Calculated properties

PBE0 gives HgMgRb2F6 in Fm-3m, #225 an enthalpy of formation of -2.7 eV/atom.
DFT (r2SCAN) predicts that ZnNi9Ta2 in R-3m, #166 has a crystallographic density Dx of 11.34 g/cc, an energy of cohesion of 5.19 eV/atom and a DOS at EF of 0.286 per eV per atom.
DFT (r2SCAN) predicts that Na2Fe2TeSe3 in C2 has a site magnetic moment (max.) of 3.45 Bohr magnetons, a net magnetization of 0.00 T and an energetic preference for ferromagnetism over the lowest-lying alternative ordering of -442 meV per magnetic atom.
r2SCAN+U gives tetragonal CrRbF3 perovskite a mean atomic volume of 15 A^3/atom.
DFT (r2SCAN) predicts that chromium tetrafluoride in I4_1md, #109 has a conduction band edge spin splitting of 0.00 eV.
r2SCAN+rVV10 predicts that 1T-Sc2CCl2 in P-3m1 has a crystallographic density Dx of 3.18 g/cc and an energy of cohesion of 5.63 eV/atom.
DFT (r2SCAN) predicts that PdCs2I4Cl2 in I4/mmm, #139 has an enthalpy of formation of -1.1 eV/atom.
DFT (LDA) gives SrCu4As2 in R-3m a crystallographic density Dx of 7.38 g/cc and a DOS at EF of 0.27 per eV per atom.
DFT (r2SCAN) predicts that AlLaSiH in I4_1md, #109 has an enthalpy of formation of -0.6 eV/atom.
DFT (r2SCAN) gives Sc2SmCs2SbO8 in P-1, #2 (remark: 4f moments left out) a net magnetization of 0.0 Bohr magnetons per atom.
hybrid DFT (HSE06) gives ReNa4N3 in Cc, #9 a calculated smallest direct gap of 3.79 eV.
vdW-DF-cx gives Pb4S3I2 in R-3m, #166 a calculated electronic band gap of 0.8 eV. When Pb4S3I2 (orthorhombic, Pnma) is measured, the optical gap is 1.84 eV (direct transition; high-pressure phase, quenched).
r2SCAN+rVV10 gives PbTl4Se3 in P4/ncc, #130 a mean atomic volume of 29 A^3/atom.
hybrid DFT (HSE06) gives TiCuKSe3 in Cmcm, #63 a calculated electronic band gap of 0.3 eV.
PBE+MBD-FI predicts that Hg3O2Cl2 in P-1, #2 (scheme: MBD-FI, parts: molecules) has an atomic volume (PBE+MBD-FI) of 23.33 A^3/atom and an E_latt (PBE+MBD-FI) of 143.6 kJ/mol. In the lab, Hg3O2Cl2 (P21/c) shows a volume of 19.73 Å³/atom (diffraction).
optB86b-vdW gives PdSBr in C2/m a net magnetization of 0.0 Bohr magnetons per atom.